Crystal; Symmetry; Method; Volume per atom [A^3/atom]; lab value
ordered Tl2Te0.25Se0.75; R-3m; PBE; 40; -
LuLiO2; I4_1/amd; HSE06; 12; -
ScGa; Pm-3m; r2SCAN; 19; ScGa (Cmcm): volume 19.98 Å³/atom (diffraction)
Al4Pt2Ni3Rb; R-3m; r2SCAN; 17; -
VAlCoO5; C2/c; r2SCAN+U; 11; -
NbBa2TlO6; R-3; r2SCAN+rVV10; 15; -
Fe4PbBaO8; P312; r2SCAN+U; 16; -
AuAg3Te2; P-1; r2SCAN+rVV10; 24; AuAg3Te2 (I4132): volume 23.37 Å³/atom (diffraction)
NiAs-type titanium(II) telluride; P6_3/mmc; PBE; 21; volume 20.34 Å³/atom (diffraction)
Li6O13; Pm; r2SCAN; 10; -
XA-type AlNiFe2; -; r2SCAN; 12; -
Ir3Ta2Hf3C; P6_3/mcm; r2SCAN; 16; -
SiOS; Pm; r2SCAN; 20; -
Rb2OsO4; P-62m; HSE06; 18; -
MnB (manganese monoboride); Cmcm; PBE; 8; MnB (Pnma): volume 8.59 Å³/atom (300 K, diffraction)
LaGeAsO6; P312; r2SCAN; 12; -
β-Al2Ca3N4; -; PBE; 14; volume 13.42 Å³/atom (293 K, diffraction)
YLuCl6; R3; r2SCAN; 31; -
LiK2As; Cmcm; r2SCAN; 30; -
LuK3Sb2; Ibam; r2SCAN; 42; -
VPO4·H2O; C2/c; r2SCAN; 10; -
BaCs2I4; Fd-3m; PBE; 67; -
ZnBaBr4; P-42_1c; r2SCAN+rVV10; 33; -
LiSbO3 (lithium metaantimonate); R-3; HSE06; 11; LiSbO3 (Pnna): volume 10.78 Å³/atom (diffraction)